Simulation summary

Calculations on hexagonal LaO2Rb (P63/mmc) with GGA-PBE yield a volume per atom of 20.2 Å3/atom. When LaO2Rb (R-3m) is measured, the volume is 19.82 Å³/atom (diffraction).
With r²SCAN+rVV10, we obtain for orthorhombic CdHg4O5 (Ama2) a volume per atom of 15.6 Å3/atom.
Calculations on tetragonal As2Ir2La (P4/nmm) with r²SCAN yield a shear modulus of 66 GPa and a Young's modulus of 175 GPa.
With r²SCAN+rVV10, we obtain for SiOI2 (Cmc21) a magnetization M of 0.00 μB/atom.
Calculations on rhombohedral La2MoO6Sc (R-3) with r²SCAN yield a volume per atom of 13.2 Å3/atom.
With r²SCAN, we obtain for tetragonal Ag2I4LiNa (I-4m2) a magnetization M of 0.00 μB/atom.
With r²SCAN, we obtain for Li2FeSi (F-43m) a maximum magnetic moment on an individual atom of 2.78 μB, a J_s of 0.00 T, a magnitude of the spin polarisation P at the Fermi energy of 0.0 % and a FM stabilisation energy against the most favourable competing order of -163 meV per magnetic atom.
With r²SCAN+U+rVV10, we obtain for monoclinic Cl3FeOPd (C2/m) a theoretical density of 3.94 g cm⁻³ and an energy above the convex hull of competing phases of 78 meV atom⁻¹.